First-principles data

When Pt2Pd2GeSi3 (Pm) (uniaxial strain ε = +3% along [001]) is calculated with r²SCAN, the longest distance from Pt to its first shell of neighbours is 3.019 Å and the mean transverse strain is -1.010 %. We ran PET-OMat-S (machine-learned potential) on SiGe5N8 (Pm) and found that its volume is 12.3 Å³ per atom. When Sr2TiSnO6 (I4/m) (+2.4% biaxial strain in the (001) plane, other dimensions held) is calculated with GGA-PBE, the mean distance to the nearest neighbour is 2.145 Å, the shortest distance from Sn to its first shell of neighbours is 2.078 Å and the longest distance from Sn to its first shell of neighbours is 2.111 Å. When Hf3Nb3Al2C4 (P3m1) (at 8 GPa) is calculated with PBE+SOC, the density of states within about 0.4 eV of the Fermi level is 0.312 states/eV per atom. In the lab, unstrained CdTe (F-43m) shows a highest zone-centre phonon of 141 cm⁻¹ (Raman scattering). We ran PET-OMAD-S (machine-learned potential) on zinc-blende CdTe (F-43m) (-1% biaxial strain in the (110) plane) (remark: without LO-TO splitting) and found that its highest zone-center phonon frequency is 147 cm⁻¹. When OsSbSe (P21/c) (+2.4% biaxial strain in the (001) plane, other dimensions held) is calculated with CHGNet 0.3.0 (machine-learned potential), the energy relative to the unstrained cell is 16.74 meV/atom and the mean in-plane stress, positive in tension is 5.214 GPa. When InAl7P5As3 (Cm) is calculated with vdW-DF-C09, the hole mass (harmonic mean over directions) is 0.302 m_e. When YZnGaO4 (R3m) (-1.6% biaxial strain in the (10-10) plane) is calculated with GGA-PBE, the volume is 12.6 Å³ per atom. We ran SevenNet-0 (machine-learned potential) on MgHf2O5 (Cmcm) (+1% isotropic strain within the (010) plane) and found that its volume is 13.7 Å³ per atom. We ran GGA-PBE on BaCaZrTiO6 (F-43m) and found that its volume is 13.5 Å³ per atom. In the lab, InP (P63mc) shows a band gap of 1.42 eV (nanostructure, 300 K, photoluminescence). When wurtzite InP (P63mc) is calculated with MS2, the calculated smallest direct gap is 1.073 eV. We ran revPBE+D3(BJ) on CuAu-ordered InGaP2 and found that its lowest optical phonon at the zone centre (negative if imaginary) is 73.82 cm⁻¹. In the lab, BAs (zinc blende, F-43m) shows a highest zone-centre phonon of 698 cm⁻¹ (single crystal, 294 K, Raman spectroscopy). When BAs (P63/mmc) is calculated with r2SCAN+rVV10 (remark: without LO-TO splitting), the highest zone-center phonon frequency is 839 cm⁻¹. We ran GGA-PBE on ZrTiSi4 (F222) and found that its formation energy is -0.53 eV per atom. We ran PET-OMat-S (machine-learned potential) on GaAl2Sb3 (P3m1) and found that its elastic constant C44 is 25.59 GPa. We ran GGA-PBEsol on La2CoTiO6 (Fm-3m) and found that its lattice constant a is 7.690 Å, its density is 7.019 g/cm³ and its mean distance to the nearest neighbour is 2.082 Å. When Sn (Fd-3m) is measured, the band gap is 0 eV (at an unstated temperature). When Sn (Immm) is calculated with r2SCAN+SOC, the calculated band gap is 0.00 eV. When K2CuSbI6 (Fm-3m) is calculated with GGA-PBEsol, the volume is 37.8 Å³ per atom. When CdZnO2 (P-4m2) (+3% [110]/[001] shear strain) is calculated with PET-OMAD-S (machine-learned potential) (remark: without LO-TO splitting), the highest zone-center phonon frequency is 488 cm⁻¹. When HfVN2 (Pmmm) is calculated with SevenNet-0 (machine-learned potential), the bulk modulus is 287 GPa. When HfPtS4 (P2/m) is calculated with LDA, the mean electron effective mass is 0.43 electron masses. We ran HSEsol on ScYN2 (P3m1) and found that its calculated smallest direct gap is 2.806 eV. When YLaCl6 (P-6) ((0001) in-plane biaxial strain of +3%, no out-of-plane cell relaxation) is calculated with GGA-PBEsol (remark: doubtful), the mean electron effective mass is 4.38 electron masses. In experiments on LaS (Fm-3m), the volume is 24.24 Å³/atom (diffraction). We ran r²SCAN on B1 LaS and found that its volume is 25.5 Å³ per atom.